First-principles data

Task: estimate the r²SCAN result for Mo1 O8 Sr2 W1 (space group #82).
Answer: average volume per atom 14.7 Å^3/atom

Task: estimate the vdW-DF-cx result for Hf1 Ti1 Zn1 (space group #129) (remark: doubtful: it includes the strain energy of another functional's geometry).
Answer: ΔE<sub>f</sub> -0.16 eV/atom

Task: estimate the PET-OMat-S (machine-learned potential) result for Al4 Co1 Ni1 Pt2 (space group #65).
Answer: lowest zone-center optical phonon frequency (negative if imaginary) 52.10 cm^-1

Task: estimate the LDA result for Ag1 Zr4 (space group #139) (remark: doubtful: it includes the strain energy of another functional's geometry).
Answer: ΔE<sub>f</sub> -0.05 eV/atom

Q: What does HSE06+D3(BJ) give for zinc-blende HgS?
A: The calculated band gap is 0.43 eV.
As measured, HgS (F-43m) has an optical gap of 0.54 eV (film, absorption edge from transmission and reflection).

Q: What does MS2 give for antiperovskite Mn<sub>3</sub>HgN (remark: not the ground state)?
A: The ΔE<sub>f</sub> is -0.24 eV/atom.

Q: What does r²SCAN+rVV10 give for Mn2 Nb1 Sc1 (space group #123)?
A: The average volume per atom is 17.3 Å^3/atom.

Q: What does PET-OMat-S (machine-learned potential) give for NiCuIn4 (space group P4/mmm)?
A: The ΔE<sub>f</sub> is -0.08 eV/atom.

Task: estimate the rVV10 result for ZrNI (space group P4/nmm).
Answer: calculated band gap 1.69 eV

Task: estimate the SCAN result for Cd2TeSe (space group P-4m2) (remark: doubtful: it includes the strain energy of another functional's geometry).
Answer: ΔE<sub>mix</sub> vs. F-43m CdTe and F-43m CdSe 14.05 meV/atom

Task: estimate the GGA-PBEsol result for Hg1 Se1 Te4 Zn4 (space group #8) (+0.75% (001) biaxial strain).
Answer: E<sub>strained</sub> − E<sub>unstrained</sub> 0.643 meV/atom and mean in-plane stress (negative in compression) 0.489 GPa

Q: What does optB88-vdW give for Pt1 Rh5 (space group #189) (remark: doubtful: it includes the strain energy of another functional's geometry)?
A: The ΔE<sub>f</sub> is 0.05 eV/atom.

Task: estimate the HSE result for Co4 Ni1 Pt1 (space group #191) (P = 3 GPa).
Answer: average volume per atom 11.9 Å^3/atom

Q: What does MACE-MPA-0 (machine-learned potential) give for Ag1 Co1 In1 Pd1 (space group #47) (in the unit cell of PtPdAgIn)?
A: The lowest zone-center optical phonon frequency (negative if imaginary) is 53.92 cm^-1.

Task: estimate the GGA-PBEsol result for TiMoN2 (space group P312).
Answer: electronic DOS in a window of about ±0.4 eV centered on the Fermi energy 0.326 states/eV per atom, Voigt–Reuss–Hill shear modulus 223.7 GPa, Hill-averaged Young's modulus 548.9 GPa, second-order elastic constant C<sub>11</sub> 538.9 GPa, second-order elastic constant C<sub>12</sub> 208.7 GPa and second-order elastic constant C<sub>13</sub> 188.4 GPa

Q: What does HSEsol give for Fe1 Ga1 Pb1 (space group #216) (remark: not the ground state)?
A: The lowest zone-center optical phonon frequency (negative if imaginary) is -188.3 cm^-1.

Task: estimate the r²SCAN result for F6 Ge1 In1 Li1 (space group #149) (remark: without LO-TO splitting).
Answer: maximum zone-center phonon frequency (no LO-TO splitting) 601 cm^-1

Q: What does PET-MAD-S 1.6 (machine-learned potential) give for YRhTe (space group F-43m) (-1.6% biaxial strain in the (111) plane)?
A: The E<sub>strained</sub> − E<sub>unstrained</sub> is 5.470 meV/atom and the mean in-plane stress (negative in compression) is -2.525 GPa.

Task: estimate the GGA-PBEsol result for Mg1 Mo2 N4 Zn1 (space group #164).
Answer: average volume per atom 9.7 Å^3/atom

Task: estimate the r²SCAN+SOC result for C4 Ge1 Si3 Sn2 (space group #160).
Answer: average volume per atom 14.5 Å^3/atom

Task: estimate the r²SCAN result for BeZn2CdTe4 (space group P-42m).
Answer: lowest zone-center optical phonon frequency (negative if imaginary) 49.00 cm^-1, direction-averaged optical dielectric constant 7.548 and polarization-averaged long-wavelength refractive index 2.747

Task: estimate the HSE result for MgScCuZn (space group F-43m).
Answer: lowest zone-center optical phonon frequency (negative if imaginary) 102.8 cm^-1

Q: What does MACE-MPA-0 (machine-learned potential) give for C1 Hf1 N3 Nb3 (space group #107) (remark: without LO-TO splitting)?
A: The maximum zone-center phonon frequency (no LO-TO splitting) is 610 cm^-1.

Q: What does GGA-PBEsol give for Mn1 Ni2 Pt2 (space group #12) (remark: not the ground state)?
A: The ΔE<sub>f</sub> is -0.14 eV/atom.